r²SCAN+rVV10 run on CuGaGeSiP4 (I-4) finished: bulk modulus B0 = 99 GPa
DFT-r2SCAN run on GdCuGe24Si32P5H (P1) finished: bulk modulus B0 = 81 GPa
DFT-r2SCAN run on Zr2Ge2SbTe (P4mm) finished: bulk modulus B0 = 97 GPa
r²SCAN+rVV10 run on Cs2AgVTe4 (Fddd) finished: bulk modulus B0 = 16 GPa
r²SCAN+rVV10 run on Li5PbGa3F18 (P321) finished: bulk modulus B0 = 48 GPa
DFT-r2SCAN run on La6Ce3N10 (C2/m) finished: bulk modulus B0 = 113 GPa
DFT-r2SCAN run on Sc4AsSe3 (P-3m1) finished: bulk modulus B0 = 89 GPa
r²SCAN+rVV10 run on FeSe2 (Pa-3) finished: bulk modulus B0 = 130 GPa [lab value: FeSe2 (marcasite, Pnnm): bulk modulus = 114.1 GPa (single crystal, 298 K, third-order Birch-Murnaghan fit, K0' fixed at 4.6, single-crystal X-ray diffraction)]
DFT-r2SCAN run on ScHfVMo3C6 (P-6c2) finished: bulk modulus B0 = 295 GPa
DFT-r2SCAN run on Na2Nb6C3O6 (P63/mcm) finished: bulk modulus B0 = 134 GPa
DFT-r2SCAN run on Cs2PtI6 (Fm-3m) finished: bulk modulus B0 = 10 GPa
DFT-r2SCAN run on MgSc3ZrN5 (Cm) finished: bulk modulus B0 = 207 GPa
r²SCAN+rVV10 run on Ti2Si3Se (Cmcm) finished: bulk modulus B0 = 124 GPa
DFT-r2SCAN run on Ti6Hg2PbC3 (P63/mmc) finished: bulk modulus B0 = 138 GPa
DFT-r2SCAN run on Ca3ScAlSiS8 (P21/m) finished: bulk modulus B0 = 52 GPa
r²SCAN+rVV10 run on orpiment (diarsenic trisulfide) finished: bulk modulus B0 = 21 GPa [lab value: bulk modulus = 13.3 GPa (monoclinic alpha (orpiment), 300 K, high-pressure powder XRD)]
DFT-r2SCAN run on Cs2HfO3 (Cmcm) finished: bulk modulus B0 = 48 GPa
DFT-r2SCAN run on Mn2ZnAl (P4/mmm) finished: bulk modulus B0 = 95 GPa
DFT-r2SCAN run on Co24Zn7GaN6 (R-3m) finished: bulk modulus B0 = 207 GPa
DFT-r2SCAN run on La8Bi7IO32 (P1) finished: bulk modulus B0 = 115 GPa
r²SCAN+rVV10 run on Na2Al2Si2Te2Se5S (P1) finished: bulk modulus B0 = 20 GPa
DFT-r2SCAN run on Ta2FeOsAl2 (Cmcm) finished: bulk modulus B0 = 212 GPa
r²SCAN+rVV10 run on ScSb3Se6 (P21/c) finished: bulk modulus B0 = 33 GPa
DFT-r2SCAN run on PaMnGe (Pnma) finished: bulk modulus B0 = 100 GPa